According to r2SCAN shifted to the HSE06 gap, AcNbON2 (P4mm) has a static refractive index n(0) of 3.16, an ion-clamped dielectric constant of 10.0, a refractive index at 589 nm of 3.11, a long-wavelength Δn of 0.885, an optical anisotropy Δn (589 nm) of 0.650 and an optical absorption edge at 1 μm⁻¹ (direct transitions only) of 1.39 eV.

At the r2SCAN+rVV10 shifted to the HSE06 gap level, Li2UAt6 (P-31m) shows a static refractive index n(0) of 2.22, an ion-clamped dielectric constant of 4.91, a refractive index at 589 nm of 2.38, a long-wavelength Δn of 0.028, an optical anisotropy Δn (589 nm) of 0.034 and an optical absorption edge at 1 μm⁻¹ (direct transitions only) of 2.25 eV.

According to r2SCAN shifted to the HSE06 gap, half-Heusler TaCoSn has a static refractive index n(0) of 4.32, an ion-clamped dielectric constant of 18.7, a refractive index at 589 nm of 6.06, an optical absorption edge at 1 μm⁻¹ (direct transitions only) of 1.97 eV, a theoretical absorption edge offset above Eg of 0.45 eV and an optical absorption edge at 10 μm⁻¹ (direct transitions only) of 2.14 eV.

According to r2SCAN+U shifted to the HSE06 gap, SrCoGe2O6 (C2/c) has a static refractive index n(0) of 1.83, an ion-clamped dielectric constant of 3.36, a refractive index at 589 nm of 1.86, a long-wavelength Δn of 0.045, an optical anisotropy Δn (589 nm) of 0.047 and a reciprocal dispersive power of 38.

According to r2SCAN+rVV10 shifted to the HSE06 gap, Cs2AgAmBr6 (No. 225) has a static refractive index n(0) of 1.88, an ion-clamped dielectric constant of 3.54, a refractive index at 589 nm of 2.15, an optical absorption edge at 1 μm⁻¹ (direct transitions only) of 2.12 eV, a theoretical absorption edge offset above Eg of 0.14 eV and an optical absorption edge at 10 μm⁻¹ (direct transitions only) of 3.02 eV.

According to r2SCAN shifted to the HSE06 gap, Pb5ZrTi4O15 (No. 35) has a static refractive index n(0) of 2.34, an ion-clamped dielectric constant of 5.50, a refractive index at 589 nm of 2.43, a long-wavelength Δn of 0.009, an optical anisotropy Δn (589 nm) of 0.003 and a reciprocal dispersive power of 23. Experiment gives PbZr0.2Ti0.8O3 (alloy, P4mm) a refractive index of 2.607 (film, at 633 nm, prism coupling).

According to r2SCAN+rVV10 shifted to the HSE06 gap, C20H23N3O6S2 (No. 1) has a static refractive index n(0) of 1.99, an ion-clamped dielectric constant of 3.96, a refractive index at 589 nm of 2.65, a long-wavelength Δn of 0.791, an optical anisotropy Δn (589 nm) of 2.158 and an optical absorption edge at 1 μm⁻¹ (direct transitions only) of 1.62 eV.

According to r2SCAN+rVV10 shifted to the HSE06 gap, Sr3GaSb3 (No. 64) has a static refractive index n(0) of 3.21, an ion-clamped dielectric constant of 10.3, a refractive index at 589 nm of 3.83, a long-wavelength Δn of 0.126, an optical anisotropy Δn (589 nm) of 0.381 and an optical absorption edge at 1 μm⁻¹ (direct transitions only) of 1.15 eV.

According to r2SCAN+rVV10 shifted to the HSE06 gap, K2CuRhBr6 (No. 225) has a static refractive index n(0) of 2.65, an ion-clamped dielectric constant of 7.01, a refractive index at 589 nm of 3.94, an optical absorption edge at 1 μm⁻¹ (direct transitions only) of 1.98 eV, a theoretical absorption edge offset above Eg of 0.97 eV and an optical absorption edge at 10 μm⁻¹ (direct transitions only) of 2.19 eV.

According to r2SCAN+rVV10 shifted to the HSE06 gap, ordered Hg0.5Cd0.5Te (No. 122) has a static refractive index n(0) of 3.08, an ion-clamped dielectric constant of 9.48, a refractive index at 589 nm of 3.40, a long-wavelength Δn of 0.000, an optical anisotropy Δn (589 nm) of 0.010 and an optical absorption edge at 1 μm⁻¹ (direct transitions only) of 0.79 eV.

At the r2SCAN shifted to the HSE06 gap level, Ca5P8 (No. 12) shows a static refractive index n(0) of 2.87, an ion-clamped dielectric constant of 8.24, a refractive index at 589 nm of 3.35, a long-wavelength Δn of 0.133, an optical anisotropy Δn (589 nm) of 0.201 and an optical absorption edge at 1 μm⁻¹ (direct transitions only) of 2.23 eV.

At the r2SCAN shifted to the HSE06 gap level, Gd2SnS5 (Pbam) shows a static refractive index n(0) of 2.92, an ion-clamped dielectric constant of 8.54, a refractive index at 589 nm of 3.27, a long-wavelength Δn of 0.097, an optical anisotropy Δn (589 nm) of 0.211 and an optical absorption edge at 1 μm⁻¹ (direct transitions only) of 1.24 eV.

According to r2SCAN shifted to the HSE06 gap, CsIn(CO3)2 (R-3) has a static refractive index n(0) of 1.62, an ion-clamped dielectric constant of 2.63, a refractive index at 589 nm of 1.64, a long-wavelength Δn of 0.145, an optical anisotropy Δn (589 nm) of 0.154 and a reciprocal dispersive power of 56.

According to r2SCAN shifted to the HSE06 gap, CsPb (I41/acd) has a static refractive index n(0) of 3.30, an ion-clamped dielectric constant of 10.9, a refractive index at 589 nm of 3.85, a long-wavelength Δn of 0.018, an optical anisotropy Δn (589 nm) of 0.154 and an optical absorption edge at 1 μm⁻¹ (direct transitions only) of 1.03 eV.

At the r2SCAN+rVV10 shifted to the HSE06 gap level, PdSe6Cl2 (No. 14) shows a static refractive index n(0) of 2.68, an ion-clamped dielectric constant of 7.20, a refractive index at 589 nm of 3.12, a long-wavelength Δn of 0.680, an optical anisotropy Δn (589 nm) of 0.962 and an optical absorption edge at 1 μm⁻¹ (direct transitions only) of 2.08 eV.

At the r2SCAN shifted to the HSE06 gap level, La2LuRhO6 (No. 14) shows a static refractive index n(0) of 2.18, an ion-clamped dielectric constant of 4.76, a refractive index at 589 nm of 2.24, a long-wavelength Δn of 0.026, an optical anisotropy Δn (589 nm) of 0.029 and a reciprocal dispersive power of 29.